{"formula": "SnTiS₂Se₂", "sg": "P2/m", "xc": "LDA", "volume per atom [Å^3/atom]": 21.4}
{"formula": "ferroelectric NbLiO₃", "xc": "PET-OMAD-S (machine-learned potential)", "volume per atom [Å^3/atom]": 10.5, "experiment": "volume 10.62 Å³/atom (diffraction)"}
{"formula": "NbCr3C4", "sg": "C2/m", "xc": "PET-OMat-S (machine-learned potential)", "volume per atom [Å^3/atom]": 9.4}
{"formula": "Mg2Zn2SiGeS8", "sg": "C2/m", "xc": "MACE-MPA-0 (machine-learned potential)", "volume per atom [Å^3/atom]": 19.5}
{"formula": "Lu2AlGaO6", "sg": "R3", "xc": "MACE-MPA-0 (machine-learned potential)", "volume per atom [Å^3/atom]": 11.0}
{"formula": "CaLi₂SiO₄", "sg": "I4̄2m", "xc": "rigid-ion Morse (force field)", "volume per atom [Å^3/atom]": 10.5, "experiment": "volume 10.33 Å³/atom (diffraction)"}
{"formula": "Cd2InSbS4Br2", "sg": "Cm", "xc": "PBE", "volume per atom [Å^3/atom]": 27.9}
{"formula": "Ga₂NP", "sg": "P3m1", "xc": "PET-MAD-S 1.6 (machine-learned potential)", "volume per atom [Å^3/atom]": 15.6}
{"formula": "Sc3AlGaN5", "sg": "Imm2", "xc": "r2SCAN", "volume per atom [Å^3/atom]": 10.4}
{"formula": "AlInO₃", "sg": "R3c", "xc": "PBEsol", "volume per atom [Å^3/atom]": 10.2}
{"formula": "Cd₂MgCu₃P₄", "sg": "P4̄2m", "xc": "SevenNet-0 (machine-learned potential)", "volume per atom [Å^3/atom]": 18.6}
{"formula": "B1 GeC", "xc": "PBEsol", "volume per atom [Å^3/atom]": 10.2}
{"formula": "MgZnSe2", "sg": "R3m", "xc": "r2SCAN", "volume per atom [Å^3/atom]": 24.5}
{"formula": "AlSc₂YN₄", "sg": "Cm", "xc": "PBEsol", "volume per atom [Å^3/atom]": 11.4}
{"formula": "In₃AlO₆", "sg": "R3", "xc": "SevenNet-l3i5 (machine-learned potential)", "volume per atom [Å^3/atom]": 12.0}
{"formula": "SnTi₄GeO₁₂", "sg": "C222", "xc": "rigid-ion Morse (force field)", "volume per atom [Å^3/atom]": 19.5}
{"formula": "Ga₂In₂PAs₃", "sg": "Pmm2", "xc": "r2SCAN", "volume per atom [Å^3/atom]": 24.8}
{"formula": "GaScO₃", "sg": "R3c", "xc": "PBEsol", "volume per atom [Å^3/atom]": 10.6}
{"formula": "PtPdSi2", "sg": "P21/m", "xc": "PBE", "volume per atom [Å^3/atom]": 15.3}
{"formula": "TiBaS₃", "sg": "Pm3̄m", "xc": "r2SCAN", "volume per atom [Å^3/atom]": 22.4, "experiment": "TiBaS3 (P63/mmc): volume 22.92 Å³/atom (diffraction)"}
{"formula": "Pt₂Ti₂GeSi", "sg": "R3m", "xc": "PBEsol", "volume per atom [Å^3/atom]": 17.0}
{"formula": "Sb2Se3", "sg": "Pnma", "xc": "PET-OMat-S+D3(BJ) (machine-learned potential)", "volume per atom [Å^3/atom]": 26.4, "experiment": "volume 27.09 Å³/atom (diffraction)"}
{"formula": "Sc4AlN5", "sg": "Immm", "xc": "r2SCAN", "volume per atom [Å^3/atom]": 10.8}
{"formula": "AuCuSn8", "sg": "C222", "xc": "MACE-MPA-0 (machine-learned potential)", "volume per atom [Å^3/atom]": 25.4}